cubic V3Zn (space group Pm-3m) by DFT-PBEsol -> density of states N(E) averaged over approximately EF ± 0.2 eV 1.554 states/eV per atom, mean carrier speed at the Fermi energy 2.448 10⁵ m/s, spin polarisation of the electronic states near the Fermi level -2.05 %, maximum local spin moment 0.088 μB
tetragonal PbTi8 (space group I4/mmm) by DFT (r2SCAN) (remark: doubtful: the average over energy may be far from the value at the Fermi level itself, and can even change the other way) -> density of states N(E) averaged over approximately EF ± 0.2 eV 1.125 states/eV per atom
tetragonal Co4GaSc5 (space group P4/mmm), +1.6% strain applied along the [100] axis by DFT (r2SCAN) -> density of states N(E) averaged over approximately EF ± 0.2 eV 0.378 states/eV per atom, spin polarisation of the electronic states near the Fermi level 16.19 %, maximum local spin moment 1.183 μB
tetragonal CdCuSe4Zn2 (space group I-42m) by TASK -> density of states N(E) averaged over approximately EF ± 0.2 eV 0.618 states/eV per atom
cubic PtRhV4 (space group F-43m), +2.4% (001) biaxial strain by MS-B86bl -> density of states N(E) averaged over approximately EF ± 0.2 eV 0.831 states/eV per atom
orthorhombic NiPt (space group Amm2), +0.5% strain applied along the [001] axis by DFT (r2SCAN) -> density of states N(E) averaged over approximately EF ± 0.2 eV 1.072 states/eV per atom, spin polarisation of the electronic states near the Fermi level -71.87 %, maximum local spin moment 0.974 μB, strain energy per atom 0.072 meV atom⁻¹, applied uniaxial stress (σ > 0 for tension) 0.733 GPa [experiment: unstrained Ni0.5Pt0.5 (alloy, Fm-3m): ordered moment 0.28 μB (for Ni, magnetic diffuse neutron scattering)]
orthorhombic B2CoMn (space group Pmc2_1) by DFT-PBEsol (remark: doubtful: the average over energy may be far from the value at the Fermi level itself, and can even change the other way) -> density of states N(E) averaged over approximately EF ± 0.2 eV 0.632 states/eV per atom
hexagonal MnTe (manganese telluride) (space group P6_3/mmc) by WC -> density of states N(E) averaged over approximately EF ± 0.2 eV 0.364 states/eV per atom, mean carrier speed at the Fermi energy 3.104 10⁵ m/s, maximum local spin moment 3.813 μB [experiment: ordered moment 5 μB (NiAs type, for Mn)]
cubic NbO6Sr2Ti (space group Fm-3m) by HLE17 -> density of states N(E) averaged over approximately EF ± 0.2 eV 0.246 states/eV per atom
cubic Fe5Hf (space group F-43m), -2% (001) biaxial strain by DFT (r2SCAN) -> density of states N(E) averaged over approximately EF ± 0.2 eV 0.371 states/eV per atom, spin polarisation of the electronic states near the Fermi level -30.78 %, maximum local spin moment 3.034 μB, atomic orbital magnetic moment (most magnetic element) 0.043 μB, strain energy per atom 10.56 meV atom⁻¹, ⟨σ∥⟩ (tension positive) -6.543 GPa
monoclinic Fe3Pt (space group P2/m) by PBEsol+SOC -> density of states N(E) averaged over approximately EF ± 0.2 eV 0.775 states/eV per atom, maximum local spin moment 2.690 μB, maximum absolute local orbital moment 0.063 μB [experiment: Fe3Pt (ordered fcc, Pm-3m): ordered moment 2.7 μB (for Fe)]
WHfSi3C5 (space group P3m1) by LAK -> density of states N(E) averaged over approximately EF ± 0.2 eV 0.295 states/eV per atom
orthorhombic AlFe2Sc2 (space group Immm) by DFT-PBEsol -> density of states N(E) averaged over approximately EF ± 0.2 eV 0.905 states/eV per atom, spin polarisation of the electronic states near the Fermi level -22.48 %, GH 44.98 GPa, isotropic Young's modulus in the Voigt–Reuss–Hill (VRH) scheme 119.6 GPa, maximum local spin moment 0.593 μB, νH 0.329
AuSb (space group P21/m) by DFT-PBEsol -> density of states N(E) averaged over approximately EF ± 0.2 eV 0.427 states/eV per atom, mean carrier speed at the Fermi energy 10.38 10⁵ m/s
trigonal Al2LaLiPt2 (space group P-3m1) by LAK -> density of states N(E) averaged over approximately EF ± 0.2 eV 0.607 states/eV per atom
orthorhombic CoTa (space group Immm) by rSCAN -> density of states N(E) averaged over approximately EF ± 0.2 eV 0.723 states/eV per atom
cubic Cu7Sn (space group Fm-3m) by DFT-PBEsol -> density of states N(E) averaged over approximately EF ± 0.2 eV 0.300 states/eV per atom
Zr2Nb3Te4 (space group Cm) by DFT-PBEsol -> density of states N(E) averaged over approximately EF ± 0.2 eV 0.470 states/eV per atom
B2 CoGa (space group Pm-3m) by N12-SX -> density of states N(E) averaged over approximately EF ± 0.2 eV 0.260 states/eV per atom, mean carrier speed at the Fermi energy 4.154 10⁵ m/s
hexagonal BaCo3Cu2 (space group P6/mmm) by hybrid DFT (HSE06) -> density of states N(E) averaged over approximately EF ± 0.2 eV 0.329 states/eV per atom, spin polarisation of the electronic states near the Fermi level -32.27 %, GH 29.43 GPa, isotropic Young's modulus in the Voigt–Reuss–Hill (VRH) scheme 76.68 GPa, elastic constant C11 102.9 GPa, elastic constant C12 51.68 GPa
cubic CaCu (space group Pm-3m) by mBEEF -> density of states N(E) averaged over approximately EF ± 0.2 eV 0.780 states/eV per atom, mean carrier speed at the Fermi energy 5.996 10⁵ m/s
L12 trinickel aluminide by DFT (LDA) (remark: doubtful: the run may have ended in a false, metastable or unconverged electronic or spin state) -> density of states N(E) averaged over approximately EF ± 0.2 eV 1.149 states/eV per atom, mean carrier speed at the Fermi energy 2.166 10⁵ m/s, maximum local spin moment 0.000 μB [experiment: ordered moment 0.075 μB (cubic Cu3Au type (L1_2), for Ni, magnetisation)]
hexagonal zirconium monoxide by BLYP -> density of states N(E) averaged over approximately EF ± 0.2 eV 0.062 states/eV per atom
L10 NiFe (space group P4/mmm) by rev-vdW-DF2+SOC -> density of states N(E) averaged over approximately EF ± 0.2 eV 0.645 states/eV per atom, maximum local spin moment 2.494 μB, maximum absolute local orbital moment 0.047 μB [experiment: Fe0.5Ni0.5 (alloy, Fm-3m): ordered moment 2.54 μB (single crystal, for Fe, 300 K, disordered, neutron scattering)]